Simulation summary

With r2SCAN meta-GGA, we obtain for Ni4ReSc (F-43m) an average volume per atom of 12.6 Å3/atom.

With HSE06 hybrid DFT, we obtain for HfPd2 (I4/mmm) an average volume per atom of 16.9 Å3/atom.

With SevenNet-l3i5 (machine-learned potential), we obtain for GaGeMg4Pt2 (P-6m2) an average volume per atom of 18.1 Å3/atom.

As measured, Se2Si (Ibam) has a volume of 28.28 Å³/atom (diffraction). With r2SCAN+rVV10, we obtain for Se2Si (P63mc) an average volume per atom of 21.7 Å3/atom.

Calculations on HgPb3Te4 (Cmmm) with DFT (PBEsol) yield an average volume per atom of 31.8 Å3/atom.

With DFT (PBEsol), we obtain for Fe2NiPt5 (I4/mmm) (ε_biax = -2.4% in the (001) plane) an average volume per atom of 13.5 Å3/atom.

With HISS, we obtain for Hg4MgSeTe4 (Imm2) an average volume per atom of 32.9 Å3/atom.

With r2SCAN meta-GGA, we obtain for GeO5Sr3 (P-43m) (under an applied pressure of 15 GPa) an average volume per atom of 14.7 Å3/atom.

With PET-OMat-S (machine-learned potential), we obtain for CsS3V (C2221) an average volume per atom of 27.8 Å3/atom.

With WC, we obtain for HSY (P63/mmc) an average volume per atom of 14.7 Å3/atom.

Calculations on Ca2Co2BSi (Immm) with HISS yield an average volume per atom of 17.4 Å3/atom.

With DFT (PBEsol), we obtain for CdMgO6Pt2 (R3) an average volume per atom of 11.1 Å3/atom.

With MS2, we obtain for CNaO3 (R-3c) an average volume per atom of 12.4 Å3/atom.

When unstrained CuGaSe2 (I-42d) is measured, the volume is 21.76 Å³/atom (293 K, diffraction). Calculations on chalcopyrite CuGaSe2 (I-42d) (+1.6% uniaxial deformation along [100]) with r2SCAN+D3(BJ)-ATM yield an average volume per atom of 21.6 Å3/atom.

Calculations on CaF6MgRb2 (Fm-3m) with DFT (PBEsol) yield an average volume per atom of 15.2 Å3/atom.

With DFT-LDA, we obtain for VNICl3 (P-1) an average volume per atom of 23.7 Å3/atom.

Calculations on HgSn (Pm-3m) with HSE06 hybrid DFT yield an average volume per atom of 25.8 Å3/atom.

With rev-vdW-DF2, we obtain for Mo4Ta (I4/mmm) an average volume per atom of 16.0 Å3/atom.

As measured, unstrained AsB (F-43m) has a volume of 13.63 Å³/atom (diffraction). Calculations on wurtzite AsB (-3% uniaxial deformation along [0001]) with DFT (PBEsol) yield an average volume per atom of 13.3 Å3/atom.

With r2SCAN meta-GGA, we obtain for Al4As3In3P4 (R3m) (under an applied pressure of 4 GPa) an average volume per atom of 22.6 Å3/atom.

With r2SCAN meta-GGA, we obtain for Ni3WB4 (Cm) an average volume per atom of 8.7 Å3/atom.

With r2SCAN meta-GGA, we obtain for KMgAuSe2 (P2/c) an average volume per atom of 27.7 Å3/atom.

Calculations on Pt2AuCu (P4/mmm) with PET-OMat-S (machine-learned potential) yield an average volume per atom of 15.4 Å3/atom.

In the lab, MgS (Fm-3m) shows a volume of 17.61 Å³/atom (diffraction). Calculations on MgS (R3m) with SevenNet-l3i5 (machine-learned potential) yield an average volume per atom of 23.1 Å3/atom.

With r2SCAN meta-GGA, we obtain for GeIn2Te (I-42d) (ε_biax = +1.6% in the (001) plane) an average volume per atom of 33.2 Å3/atom.

Calculations on BAl3P2As2 (Pmm2) with DFT (PBEsol) yield an average volume per atom of 19.2 Å3/atom.

With DFT-LDA, we obtain for Si2TaZr (Pmc21) an average volume per atom of 15.8 Å3/atom.

In experiments on CuPd (Pm-3m), the volume is 13.34 Å³/atom (diffraction). With WC, we obtain for B2 CuPd an average volume per atom of 13.1 Å3/atom.

Calculations on LaMoO6Ra2 (Fm-3m) with r2SCAN+SOC yield an average volume per atom of 16.4 Å3/atom.

Calculations on Ag2GeTe4Zn (I-42m) with DFT-LDA yield an average volume per atom of 28.9 Å3/atom.

With DFT-LDA, we obtain for As3GaP2Sb4 (I-4m2) an average volume per atom of 26.8 Å3/atom.

With r2SCAN meta-GGA, we obtain for AgHgSc2Au4Si4 (Imm2) an average volume per atom of 18.1 Å3/atom.